Relaxed structures from a DFT study of Li on Ga's site in Ga2O3 (R-3c)

They can include metastable forms and reference structures, such as a clean host or a free molecule. Learned potentials proposed many of the starting structures, and made any amorphous part.

A periodic cell (Ga31LiO48, charge -2), relaxed in DD-RSH-CAM with forces of up to 0.13 eV/Å left:
80
Lattice="-4.9855 -8.6352 0 -9.971 0 0 -4.9855 -2.8784 -8.9624" pbc="T T T"
Ga -14.955 -8.635 -8.668
Ga -9.951 -8.655 -8.643
Ga -12.488 -4.324 -8.643
Ga -7.468 -4.291 -8.642
O -8.902 -10.004 -7.89
O -14.179 -4.556 -7.889
O -6.824 -2.709 -7.889
O -14.011 -10.06 -7.846
O -16.66 -8.737 -7.845
O -11.693 -8.749 -7.841
O -14.192 -7.105 -7.845
O -9.202 -7.058 -7.836
O -11.478 -5.77 -7.838
O -6.512 -5.753 -7.842
O -9.224 -4.441 -7.836
O -11.7 -2.766 -7.841
Li -4.978 -2.874 -7.125
Ga -12.48 -7.21 -7.008
Ga -7.454 -7.205 -7.008
Ga -9.971 -2.855 -7.008
Ga -17.538 -10.122 -6.449
Ga -12.378 -10.133 -6.449
Ga -9.969 -5.76 -6.435
Ga -14.948 -5.657 -6.45
O -15.732 -10.207 -5.605
O -13.207 -8.529 -5.605
O -8.231 -8.504 -5.597
O -15.924 -7.18 -5.603
O -10.948 -7.19 -5.592
O -13.214 -5.894 -5.597
O -8.241 -5.893 -5.593
O -10.719 -4.199 -5.594
O -8.463 -2.882 -5.595
O -10.742 -10.15 -5.531
O -5.782 -4.237 -5.526
O -13.384 -2.895 -5.529
Ga -14.954 -8.638 -4.807
Ga -9.972 -8.635 -4.762
Ga -12.456 -4.318 -4.762
Ga -7.478 -4.326 -4.761
Ga -4.985 -2.88 -4.338
Ga -12.469 -7.198 -4.196
Ga -7.472 -7.201 -4.196
Ga -9.968 -2.872 -4.196
O -6.495 -8.636 -3.368
O -14.199 -7.324 -3.366
O -9.215 -7.315 -3.365
O -11.696 -5.63 -3.366
O -8.995 -4.325 -3.368
O -3.999 -4.314 -3.358
O -6.718 -3.012 -3.356
O -9.212 -1.309 -3.366
O -4.232 -1.309 -3.357
O -11.496 -8.616 -3.329
O -6.73 -5.651 -3.326
O -11.68 -3.003 -3.327
Ga -9.969 -5.757 -2.522
Ga -4.971 -5.745 -2.53
Ga -7.471 -1.455 -2.53
Ga -2.506 -1.436 -2.53
Ga -9.985 -8.645 -1.954
Ga -12.46 -4.303 -1.954
Ga -7.462 -4.331 -1.954
Ga -14.955 -8.638 -1.944
O -8.255 -8.766 -1.153
O -13.429 -5.741 -1.151
O -8.223 -2.775 -1.154
O -13.218 -8.777 -1.129
O -10.74 -7.07 -1.125
O -5.732 -7.067 -1.129
O -8.451 -5.772 -1.123
O -10.717 -4.438 -1.125
O -5.734 -4.449 -1.112
O -3.25 -2.749 -1.113
O -10.957 -1.437 -1.127
O -5.965 -1.447 -1.11
Ga -12.482 -7.186 -0.273
Ga -7.475 -7.223 -0.273
Ga -9.946 -2.868 -0.273
Ga -4.982 -2.881 -0.289

A periodic cell (Ga31LiO48, charge -1, net moment 1 μB), relaxed in DD-RSH-CAM:
80
Lattice="-4.9855 -8.6352 0 -9.971 0 0 -4.9855 -2.8784 -8.9624" pbc="T T T"
Ga -14.97 -8.635 -8.673
Ga -12.481 -4.341 -8.653
Ga -9.953 -8.652 -8.636
Ga -7.471 -4.294 -8.641
O -14.041 -10.084 -7.863
O -8.945 -10.019 -7.853
O -14.196 -7.114 -7.851
O -14.171 -4.576 -7.9
O -6.821 -2.696 -7.882
O -11.707 -8.757 -7.834
O -16.676 -8.75 -7.843
O -9.201 -7.058 -7.832
O -11.475 -5.776 -7.839
O -6.511 -5.748 -7.836
O -9.228 -4.443 -7.837
O -11.732 -2.771 -7.836
Li -4.959 -2.977 -7.279
Ga -12.485 -7.199 -7.018
Ga -7.454 -7.201 -7.011
Ga -10.016 -2.882 -7.009
Ga -12.544 -10.111 -6.553
Ga -17.548 -10.12 -6.438
Ga -9.963 -5.758 -6.438
Ga -14.952 -5.656 -6.446
O -15.745 -10.211 -5.608
O -13.226 -8.532 -5.623
O -8.236 -8.498 -5.587
O -15.925 -7.175 -5.601
O -10.936 -7.18 -5.581
O -13.213 -5.893 -5.599
O -8.234 -5.887 -5.587
O -10.723 -4.198 -5.598
O -8.476 -2.875 -5.606
O -10.846 -10.07 -5.467
O -5.766 -4.204 -5.528
O -13.42 -2.886 -5.51
Ga -14.963 -8.642 -4.802
Ga -12.446 -4.322 -4.765
Ga -7.473 -4.308 -4.777
Ga -9.903 -8.514 -4.683
Ga -12.472 -7.195 -4.204
Ga -7.427 -7.176 -4.19
Ga -4.932 -2.954 -4.244
Ga -9.969 -2.873 -4.193
O -11.48 -8.64 -3.378
O -6.492 -8.638 -3.365
O -14.192 -7.335 -3.369
O -11.687 -5.639 -3.363
O -8.981 -4.321 -3.373
O -6.689 -2.989 -3.382
O -9.209 -1.312 -3.369
O -4.235 -1.31 -3.363
O -9.181 -7.303 -3.341
O -6.708 -5.631 -3.325
O -3.979 -4.348 -3.338
O -11.682 -3.013 -3.331
Ga -4.963 -5.772 -2.511
Ga -9.965 -5.747 -2.518
Ga -7.472 -1.459 -2.529
Ga -2.498 -1.444 -2.528
Ga -14.95 -8.652 -1.951
Ga -7.458 -4.337 -1.955
Ga -9.979 -8.657 -1.916
Ga -12.456 -4.318 -1.941
O -8.217 -2.778 -1.167
O -13.214 -8.781 -1.133
O -8.246 -8.776 -1.148
O -10.747 -7.083 -1.13
O -5.724 -7.077 -1.131
O -13.431 -5.755 -1.133
O -8.449 -5.775 -1.123
O -5.732 -4.458 -1.108
O -10.716 -4.449 -1.124
O -3.25 -2.756 -1.119
O -5.966 -1.453 -1.109
O -10.955 -1.443 -1.122
Ga -12.491 -7.196 -0.262
Ga -7.465 -7.225 -0.316
Ga -9.943 -2.88 -0.278
Ga -4.976 -2.89 -0.286

A periodic cell (Ga31LiO48, charge +4), relaxed in DD-RSH-CAM with forces of up to 0.15 eV/Å left:
80
Lattice="-4.9855 -8.6352 0 -9.971 0 0 -4.9855 -2.8784 -8.9624" pbc="T T T"
Ga -15.045 -8.452 -8.855
Ga -7.539 -4.423 -8.783
Ga -12.173 -4.235 -8.774
Ga -10.117 -8.577 -8.713
O -16.645 -8.719 -7.884
O -14.251 -6.983 -7.884
O -11.485 -5.74 -7.863
O -9.195 -4.581 -7.865
O -11.472 -2.718 -7.888
O -7.277 -2.647 -7.93
O -13.535 -10.554 -7.788
O -11.738 -8.747 -7.772
O -9.224 -7.142 -7.848
O -6.43 -5.687 -7.8
O -18.765 -10.297 -7.698
O -13.899 -2.965 -7.176
Ga -12.506 -7.147 -7.062
Ga -7.5 -7.162 -7.01
Ga -9.893 -3.083 -6.911
Li -5.716 -2.97 -6.799
Ga -17.191 -9.94 -6.456
Ga -9.985 -5.856 -6.426
Ga -15.077 -5.828 -6.259
Ga -12.469 -9.941 -6.182
O -13.33 -2.848 -5.877
O -13.275 -5.814 -5.73
O -15.576 -10.205 -5.613
O -8.199 -8.535 -5.633
O -13.302 -8.432 -5.57
O -15.979 -7.265 -5.561
O -10.989 -7.229 -5.579
O -8.248 -5.936 -5.603
O -10.701 -4.265 -5.588
O -10.79 -10.226 -5.523
O -5.792 -4.257 -5.503
O -8.438 -2.906 -5.509
Ga -9.94 -8.683 -4.844
Ga -12.429 -4.403 -4.788
Ga -14.975 -8.642 -4.674
Ga -7.525 -4.391 -4.723
Ga -12.458 -7.257 -4.173
Ga -7.489 -7.237 -4.19
Ga -5.125 -2.918 -4.19
Ga -9.952 -2.886 -4.147
O -11.738 -3.003 -3.457
O -4.253 -1.37 -3.478
O -9.228 -7.36 -3.397
O -11.759 -5.656 -3.387
O -4.009 -4.317 -3.424
O -11.511 -8.655 -3.317
O -6.494 -8.667 -3.327
O -14.195 -7.333 -3.323
O -6.763 -5.69 -3.298
O -9.013 -4.344 -3.315
O -6.783 -3.048 -3.294
O -9.228 -1.319 -3.281
Ga -10.008 -5.8 -2.656
Ga -2.568 -1.461 -2.663
Ga -4.996 -5.764 -2.574
Ga -7.482 -1.458 -2.536
Ga -9.988 -8.647 -2.034
Ga -12.526 -4.352 -2.004
Ga -14.917 -8.663 -1.897
Ga -7.503 -4.293 -1.928
O -8.255 -8.809 -1.255
O -10.776 -4.406 -1.215
O -3.23 -2.775 -1.181
O -5.889 -1.483 -1.187
O -10.673 -7.027 -1.145
O -13.469 -5.787 -1.083
O -8.489 -5.739 -1.061
O -5.752 -4.465 -1.136
O -13.173 -8.782 -1.018
O -5.708 -7.1 -1.049
O -8.237 -2.703 -1.028
O -10.882 -1.369 -0.923
Ga -7.489 -7.218 -0.597
Ga -12.391 -7.181 -0.361
Ga -10.002 -2.917 -0.39
Ga -4.955 -2.927 -0.316

A periodic cell (Ga31LiO48, charge +3, net moment 1 μB), relaxed in DD-RSH-CAM with forces of up to 0.16 eV/Å left:
80
Lattice="-4.9855 -8.6352 0 -9.971 0 0 -4.9855 -2.8784 -8.9624" pbc="T T T"
Ga -12.235 -4.304 -8.834
Ga -10.08 -8.586 -8.734
Ga -7.447 -4.39 -8.727
Ga -14.963 -8.659 -8.648
O -5.131 -2.73 -8.212
O -13.954 -10.116 -7.862
O -11.795 -8.726 -7.851
O -9.225 -7.098 -7.851
O -11.47 -5.72 -7.852
O -9.162 -4.458 -7.859
O -6.53 -2.689 -7.939
O -9.486 -10.201 -7.772
O -16.74 -8.847 -7.835
O -14.24 -6.99 -7.845
O -6.414 -5.731 -7.809
O -11.777 -2.764 -7.814
Ga -7.509 -7.263 -7.008
Ga -12.486 -7.119 -7.031
Ga -9.95 -2.928 -6.993
Ga -12.583 -9.954 -6.466
Li -5.013 -2.98 -6.451
Ga -9.948 -5.778 -6.423
Ga -17.405 -10.182 -6.284
Ga -15.068 -5.861 -6.255
O -8.279 -8.601 -5.661
O -13.255 -5.843 -5.669
O -8.387 -2.872 -5.657
O -15.66 -10.254 -5.581
O -13.274 -8.453 -5.595
O -15.994 -7.304 -5.566
O -10.967 -7.178 -5.606
O -8.218 -5.938 -5.61
O -10.678 -4.205 -5.606
O -10.849 -10.086 -5.537
O -5.721 -4.288 -5.463
O -13.407 -2.913 -5.464
Ga -12.405 -4.355 -4.767
Ga -7.472 -4.337 -4.787
Ga -14.955 -8.684 -4.709
Ga -9.935 -8.542 -4.726
Ga -12.468 -7.212 -4.198
Ga -7.441 -7.205 -4.16
Ga -9.953 -2.903 -4.176
Ga -4.886 -2.995 -4.05
O -11.463 -8.641 -3.384
O -9.176 -7.346 -3.359
O -11.695 -5.665 -3.373
O -8.962 -4.311 -3.354
O -6.687 -2.99 -3.365
O -6.485 -8.679 -3.346
O -14.188 -7.357 -3.349
O -6.736 -5.644 -3.334
O -3.966 -4.412 -3.276
O -11.663 -3.056 -3.33
O -9.196 -1.333 -3.343
O -4.212 -1.34 -3.347
Ga -9.957 -5.775 -2.552
Ga -2.462 -1.495 -2.566
Ga -7.457 -1.43 -2.614
Ga -5.011 -5.823 -2.541
Ga -9.9 -8.674 -1.953
Ga -7.468 -4.303 -1.959
Ga -14.943 -8.662 -1.908
Ga -12.49 -4.397 -1.945
O -5.787 -7.056 -1.178
O -5.885 -1.475 -1.163
O -13.185 -8.776 -1.074
O -8.18 -8.797 -1.107
O -10.661 -7.123 -1.122
O -13.461 -5.829 -1.052
O -8.488 -5.72 -1.128
O -10.766 -4.553 -1.118
O -5.747 -4.434 -1.119
O -3.202 -2.793 -1.117
O -10.893 -1.498 -1.08
O -8.241 -2.721 -1.043
Ga -12.366 -7.196 -0.353
Ga -7.522 -7.156 -0.406
Ga -10.014 -3.032 -0.392
Ga -4.912 -2.916 -0.289

A periodic cell (Ga31LiO48, charge +4), relaxed in HSE06 with forces of up to 0.15 eV/Å left:
80
Lattice="-4.9855 -8.6352 0 -9.971 0 0 -4.9855 -2.8784 -8.9624" pbc="T T T"
Ga -15.032 -8.464 -8.837
Ga -7.538 -4.419 -8.775
Ga -12.19 -4.243 -8.762
Ga -10.101 -8.598 -8.701
O -16.644 -8.722 -7.881
O -14.247 -6.987 -7.875
O -11.487 -5.743 -7.857
O -9.196 -4.582 -7.859
O -11.481 -2.713 -7.889
O -7.285 -2.644 -7.925
O -13.55 -10.54 -7.798
O -11.74 -8.761 -7.783
O -9.218 -7.146 -7.847
O -6.422 -5.677 -7.799
O -8.821 -10.303 -7.716
O -13.915 -2.985 -7.199
Ga -12.501 -7.155 -7.067
Ga -7.492 -7.16 -7.018
Ga -9.899 -3.075 -6.918
Li -5.739 -2.969 -6.817
Ga -17.203 -9.95 -6.451
Ga -9.985 -5.851 -6.418
Ga -15.067 -5.822 -6.259
Ga -12.471 -9.941 -6.173
O -13.353 -2.864 -5.885
O -13.268 -5.808 -5.736
O -15.578 -10.208 -5.615
O -8.203 -8.537 -5.635
O -13.306 -8.425 -5.578
O -15.978 -7.263 -5.563
O -10.993 -7.231 -5.585
O -8.247 -5.932 -5.602
O -10.702 -4.261 -5.581
O -10.779 -10.228 -5.539
O -5.789 -4.254 -5.513
O -8.434 -2.896 -5.512
Ga -9.943 -8.682 -4.851
Ga -12.431 -4.398 -4.789
Ga -14.977 -8.639 -4.679
Ga -7.523 -4.39 -4.726
Ga -12.457 -7.251 -4.172
Ga -7.49 -7.237 -4.185
Ga -5.115 -2.918 -4.195
Ga -9.951 -2.885 -4.144
O -11.737 -2.998 -3.455
O -4.247 -1.371 -3.481
O -9.229 -7.359 -3.398
O -11.756 -5.655 -3.381
O -4.009 -4.316 -3.424
O -11.511 -8.656 -3.324
O -6.491 -8.662 -3.322
O -14.191 -7.329 -3.325
O -6.765 -5.692 -3.289
O -9.01 -4.34 -3.315
O -6.777 -3.048 -3.298
O -9.228 -1.318 -3.283
Ga -10.002 -5.797 -2.654
Ga -2.561 -1.458 -2.659
Ga -4.995 -5.761 -2.576
Ga -7.482 -1.46 -2.54
Ga -9.985 -8.649 -2.028
Ga -12.526 -4.354 -1.995
Ga -14.916 -8.659 -1.894
Ga -7.499 -4.289 -1.917
O -8.249 -8.805 -1.252
O -10.776 -4.41 -1.209
O -3.231 -2.776 -1.177
O -5.891 -1.484 -1.185
O -10.666 -7.037 -1.139
O -13.467 -5.789 -1.077
O -8.488 -5.732 -1.065
O -5.749 -4.47 -1.132
O -13.179 -8.784 -1.02
O -5.698 -7.104 -1.046
O -8.239 -2.703 -1.022
O -10.881 -1.362 -0.919
Ga -7.481 -7.205 -0.6
Ga -12.389 -7.184 -0.365
Ga -10.004 -2.917 -0.387
Ga -4.953 -2.93 -0.317

A periodic cell (Ga31LiO48, charge -1, net moment 1 μB), relaxed in DD-RSH-CAM:
80
Lattice="-4.9855 -8.6352 0 -9.971 0 0 -4.9855 -2.8784 -8.9624" pbc="T T T"
Ga -14.949 -8.623 -8.668
Ga -7.487 -4.29 -8.656
Ga -9.954 -8.654 -8.642
Ga -12.485 -4.323 -8.637
O -8.898 -10.017 -7.884
O -16.666 -8.703 -7.858
O -14.172 -4.514 -7.851
O -6.846 -2.707 -7.897
O -14.017 -10.053 -7.849
O -11.692 -8.756 -7.835
O -14.196 -7.085 -7.841
O -9.207 -7.052 -7.839
O -11.485 -5.771 -7.831
O -6.509 -5.727 -7.835
O -9.231 -4.444 -7.84
O -11.703 -2.751 -7.834
Li -5.081 -2.853 -7.284
Ga -12.481 -7.216 -7.011
Ga -7.46 -7.158 -7.008
Ga -9.962 -2.86 -7.02
Ga -17.443 -9.988 -6.551
Ga -12.376 -10.126 -6.443
Ga -9.978 -5.76 -6.437
Ga -14.95 -5.648 -6.437
O -15.733 -10.193 -5.623
O -13.211 -8.528 -5.599
O -8.226 -8.496 -5.601
O -15.926 -7.164 -5.606
O -10.951 -7.195 -5.59
O -13.216 -5.892 -5.59
O -8.244 -5.889 -5.599
O -10.724 -4.207 -5.582
O -8.468 -2.88 -5.6
O -10.726 -10.178 -5.529
O -5.761 -4.21 -5.508
O -13.27 -2.843 -5.471
Ga -14.963 -8.629 -4.804
Ga -9.97 -8.643 -4.777
Ga -7.492 -4.332 -4.765
Ga -12.397 -4.434 -4.685
Ga -12.468 -7.249 -4.193
Ga -7.473 -7.2 -4.191
Ga -9.964 -2.873 -4.201
Ga -5.077 -2.887 -4.248
O -6.505 -8.641 -3.371
O -14.203 -7.329 -3.369
O -9.221 -7.333 -3.372
O -9.009 -4.33 -3.363
O -4.003 -4.308 -3.363
O -11.713 -3.004 -3.378
O -9.228 -1.309 -3.37
O -4.228 -1.345 -3.386
O -11.498 -8.645 -3.321
O -11.708 -5.664 -3.341
O -6.74 -5.644 -3.33
O -6.757 -3.016 -3.336
Ga -9.966 -5.768 -2.52
Ga -4.986 -5.751 -2.532
Ga -7.503 -1.454 -2.509
Ga -2.513 -1.434 -2.526
Ga -14.976 -8.632 -1.953
Ga -10.001 -8.64 -1.954
Ga -12.474 -4.294 -1.916
Ga -7.48 -4.325 -1.94
O -8.271 -8.768 -1.167
O -13.446 -5.737 -1.153
O -13.238 -8.778 -1.132
O -10.754 -7.063 -1.123
O -5.743 -7.064 -1.123
O -8.465 -5.768 -1.123
O -10.728 -4.427 -1.127
O -5.743 -4.448 -1.116
O -8.24 -2.765 -1.132
O -3.264 -2.742 -1.107
O -10.966 -1.435 -1.133
O -5.978 -1.442 -1.108
Ga -12.501 -7.194 -0.319
Ga -7.491 -7.221 -0.279
Ga -9.959 -2.854 -0.261
Ga -5.003 -2.879 -0.286
